Calculated properties

C16H14N2O4 (P-1, No. 2) / r²SCAN+rVV10 / dE_g/dP -124 meV/GPa / theoretical change in band gap per unit volumetric strain 1.74 eV / theoretical direct-gap volume deformation potential aV 1.74 eV / bulk modulus −V(∂P/∂V) 14.0 GPa
Cu5GeSc6 (Immm, No. 71) / r2SCAN / elastic modulus c44 53.3 GPa / elastic modulus c55 23.2 GPa / elastic modulus c66 60.9 GPa
BiKP2S6 (P2_1, No. 4) / r²SCAN shifted to the HSE06 gap / refractive index n (λ → ∞) 2.45 / ε_inf 6.02 / index of refraction at 589 nm 2.63 / Δn (long-wavelength limit) 0.080 / birefringence (λ = 589 nm) 0.094 / Vd 10
Hg5Te4S (R3m) / r²SCAN+rVV10 / average partial charge on mercury by Bader partitioning 0.24 e / average partial charge on tellurium by Bader partitioning -0.15 e / average partial charge on sulfur by Bader partitioning -0.60 e
AgNiPt2 (R3m, No. 160) / r2SCAN / electronic density of states N(EF) with SO coupling 0.71 per eV per atom
Ge2IrPtY (P4/nmm, No. 129) / r2SCAN / PDOS(EF) of yttrium 4d orbitals per eV per atom of Y 0.58 / PDOS(EF) of iridium 5d orbitals per eV per atom of Ir 0.28 / PDOS(EF) of platinum 5d orbitals per eV per atom of Pt 0.21 / PDOS(EF) of germanium 4s orbitals per eV per atom of Ge 0.065 / PDOS(EF) of germanium 4p orbitals per eV per atom of Ge 0.24
F8HfPd2 (C2/m, No. 12) / r2SCAN / energy above the convex hull 69 meV atom⁻¹ / E_coh 4.52 eV atom⁻¹ / crystal density 5.87 g/cm³ / spin-orbit-corrected formation energy per atom -2.553 eV atom⁻¹
Cl6HgInU (P-31c, No. 163) / r²SCAN+rVV10 / average partial charge on mercury by Bader partitioning 0.12 e / average partial charge on indium by Bader partitioning 0.87 e / average partial charge on uranium by Bader partitioning 2.47 e / average partial charge on chlorine by Bader partitioning -0.58 e
Po2Rb3S2Ta (Fmm2, No. 42) / r²SCAN+rVV10 shifted to the HSE06 gap / na(589 nm) 2.25 / refractive index n along [010] at λ = 589 nm 2.76 / nc(589 nm) 2.39
AgBaSr3 (Pm-3m, No. 221) / r2SCAN / volume 51.2 Å³/atom
CaCu2Si4Y (Amm2, No. 38) / r2SCAN / main component Vzz of the EFG tensor at Ca 1.03 ×10²¹ V/m² / EFG asymmetry (Ca) 0.92 / unsigned quadrupole coupling constant (QCC) of Ca 1.01 MHz / position of the highest-frequency peak in the calcium NQR spectrum 0.198 MHz / main component Vzz of the EFG tensor at Y -3.15 ×10²¹ V/m² / EFG asymmetry (Y) 0.95
CoMoO6Sr2 (P2_1/c, No. 14) / r²SCAN+U / formation enthalpy -2.50 eV atom⁻¹; vs expt.: CoMoO6Sr2 (I4/m): formation enthalpy -2423 kJ/mol (powder, 298.15 K, drop solution calorimetry)
T2-B2SiW5 / r2SCAN / main component Vzz of the EFG tensor at Si 1.91 ×10²¹ V/m² / EFG asymmetry (Si) 0.00 / main component Vzz of the EFG tensor at B 0.57 ×10²¹ V/m² / EFG asymmetry (B) 0.31 / unsigned quadrupole coupling constant (QCC) of B 0.564 MHz / position of the highest-frequency peak in the boron NQR spectrum 0.287 MHz
Al2CoFeHf2Pt2 (P-4m2, No. 115) / r2SCAN / site-projected magnetic moment of Co 1.65 μB
GeP2Zr4 (Cmcm, No. 63) / r2SCAN / volume-specific absorption cross-section σ_abs/V of a small sphere in H₂O (400–700 nm) 15 μm²/μm³ / volume-specific absorption cross-section σ_abs/V of a small sphere in H₂O (700–1350 nm) 5.8 μm²/μm³
Br6Rb2SnZn (R-3, No. 148) / r²SCAN+rVV10 / unsigned quadrupole coupling constant (QCC) of Br 189 MHz / position of the highest-frequency peak in the bromine NQR spectrum 94.3 MHz